Simulation summary

PBE+D3(BJ) predicts that the neutral S vacancy (V_S) (next to 2 Ge and 1 Sn) in monoclinic SnSiGe2S4Se4 [Pm, no. 6] (24-atom cell, μi = μi(pure element)) has a formation energy of 1.2 eV.

PBE gives the (10-10) surface plane of cinnabar-type cadmium telluride [P3_221, no. 154] (film 13.3 angstroms in thickness) a mean nearest-neighbour distance of 2.773 angstrom, a slab thickness between the outermost nuclei of 14.03 angstrom and a minimum interatomic distance of 2.754 angstrom.

TPSS gives a neutral Ga interstitial in InGaAl4As6 [P2] (24-atom cell, from the pure elements) (remark: doubtful: it includes the strain energy of another functional's geometry) a formation energy of 2.8 eV.

SevenNet-l3i5 (machine-learned potential) predicts that monoclinic In5GaPAs5 [Cm, no. 8] has a Voigt–Reuss–Hill shear modulus of 24.66 GPa, an isotropic Young's modulus in the Voigt–Reuss–Hill (VRH) scheme of 63.75 GPa and a highest Γ-point phonon frequency of the simulation cell of 313.6 cm⁻¹.

PBE predicts that tetragonal CuPt [P4/mmm, no. 123] has a free-carrier plasma energy averaged over all directions of 6.539 eV, an ab-plane unscreened plasma frequency of 6.798 eV, a c-axis Drude plasma frequency of 5.989 eV, a (ρλ)_avg over directions of 6.964 10⁻¹⁶ Ω m², an in-plane ρ0 × λ (⊥ c) of 6.176 10⁻¹⁶ Ω m² and a ρλ along the c-axis of 9.349 10⁻¹⁶ Ω m².

HSEsol gives a substitutional Sb impurity at the Mo site (Sb_Mo) (next to 6 S) in hexagonal MoSSe [P-6m2, no. 187] (substituted fraction x = 1/8) (remark: doubtful) a net μ_spin per cell of 0.500 μ_B and a max. atomic spin moment ms of 0.094 μ_B.

PET-OMAD-S (machine-learned potential) gives tetragonal molybdenum trioxide [P4/nmm, no. 129] a V/N of 14 Å3/atom. Measurements on MoO3 (Pnma) find a volume of 12.69 Å³/atom (diffraction).

SCAN predicts that a neutral Ge-on-Si antisite defect (Ge_Si) (site 1 of 2) in orthorhombic Si3GeO8 [Cmmm, no. 65] (24-atom cell, μi = μi(pure element)) (remark: doubtful: it includes the strain energy of another functional's geometry) has a formation energy of 3.3 eV.

r2SCAN predicts that MgHgCd2Te4 [I-4] has a me* of 0.10 m₀.

r2SCAN gives a sheet of TaSe2 [P63/mmc] (3 layers) a workfunction of 5.5 eV. Experimentally, TaSe2 (P63/mmc) has a work function of 5.5 eV (film, 4 layers, in-situ ultraviolet photoemission).

r²SCAN+rVV10 predicts that orthorhombic LaLuZr2O7 [Imma, no. 74] has a bulk modulus B of 179 GPa.

MACE-MPA-0 (machine-learned potential) predicts that rhombohedral Sn4S5Se3 [R3m, no. 160] has a C44 of 20.12 GPa and a Poisson's ratio from the Hill-averaged bulk and shear moduli of 0.233.

PBE predicts that a neutral Ga-on-Al antisite defect (Ga_Al) (4-fold site) in trigonal GaAlNAs [P3m1, no. 156] (32 atoms per supercell) has a DOS within ~0.4 eV of EF of 0.087 states/eV per atom.

PBE gives the (001) surface of Ti2NbCN2 [Immm] (18.3 Å film) a workfunction of 3.1 eV.

PBEsol predicts that the (110) surface plane of orthorhombic AgCu3O2 [Cmce, no. 64] (film 8.7 angstroms in thickness) has an electron affinity (EA) of 5.4 eV.

PBEsol gives a substitutional Sn impurity at the B site (Sn_B) (site 2 of 3) in orthorhombic GaB3As3Sb [Pmm2, no. 25] (substituted fraction x = 1/12) a length of lattice vector a of 3.702 angstrom, a b-axis lattice constant of 3.608 angstrom, a unit-cell parameter c of 10.46 angstrom, an average distance from the dopant site to its 4 nearest neighbors of 2.692 angstrom and an atomic volume change ΔΩ/Ω0 of 4.228 %.

PBEsol predicts that the (100) surface plane of tetragonal molybdenum diarsenide [I4/mmm, no. 139] (film 5.0 angstroms in thickness) has a surface energy γ of 1.1 J/m^2.

r²SCAN+rVV10 predicts that the (010) surface plane of orthorhombic VW2CN2 [Amm2, no. 38] (film 4.3 angstroms in thickness) (remark: doubtful: it includes the strain energy of another functional's geometry) has a surface energy γ of 3.4 J/m^2.

PBE gives the (11-20) surface plane of rhombohedral Al2PAs [R3m, no. 160] (film 4.0 angstroms in thickness) a surface energy γ of 0.6 J/m^2.

r²SCAN+D3(BJ) predicts that a sheet of PbSnO2 [P4/nmm] (5 layers) has a calculated bandgap of 0.9 eV.

PBEsol gives monoclinic WMoSi4 [C2/m, no. 12] a minimum interatomic distance of 2.588 angstrom.

HSE06@PBE gives a two-dimensional crystal of Ga2SeS (remark: doubtful) an electron affinity (EA) of 3.6 eV.

PBEsol predicts that the neutral Ga vacancy (V_Ga) in tetragonal GaAlP2 [P-4m2, no. 115] (32 atoms per supercell) has a mean radial displacement of the defect's first coordination shell (positive outward) of -0.113 angstrom and a max. displacement of host atoms of 0.115 angstrom.

r²SCAN+D4 predicts that monoclinic In6As5Sb [Pm, no. 6] has a calculated energy of the lowest unoccupied state relative to the highest occupied state of 0.000 eV.

SevenNet-l3i5+D3(BJ) (machine-learned potential) predicts that the (10-10) surface plane of rhombohedral InGaS3 [R32, no. 155] (film 3.7 angstroms in thickness) has a surface energy γ of 0.2 J/m^2.

PBEsol gives the (100) surface plane of orthorhombic TaWN2 [Imm2, no. 44] (film 4.4 angstroms in thickness) a workfunction of 4.3 eV.

LDA gives a two-dimensional crystal of tetragonal CuSnO2 [P4mm, no. 99] (1 ML) (remark: doubtful) a workfunction of 5.5 eV.

PBE predicts that the neutral Zn vacancy (V_Zn) in trigonal MgZn2O3 [P-3m1, no. 164] (+3% biaxial strain in the (0001) plane (cubic {111}), 24-atom supercell) has a net μ_spin per cell of 2 μ_B and a max. atomic spin moment ms of 0.168 μ_B.

PBE gives the neutral Se vacancy (V_Se) in a sheet of Al2SeS (36 atoms per supercell) (remark: doubtful) an E_vac − E_VBM of 5.6 eV.

PBEsol gives tetragonal ZrMo2 [I4_1/amd, no. 141] (at a (001) biaxial strain of -0.8%) a DOS within ~0.4 eV of EF of 0.623 states/eV per atom.

AM05 gives the neutral O vacancy (V_O) (site 1 of 2) in tetragonal YSi2TaO8 [I-4, no. 82] (24-atom cell, μi = μi(pure element)) (remark: doubtful: it includes the strain energy of another functional's geometry) a formation energy of 5.6 eV.

PBEsol gives the (0001) surface plane of lonsdaleite silicon (15.8-Å-thick slab passivated with hydrogen) an electron affinity (EA) of 3.9 eV.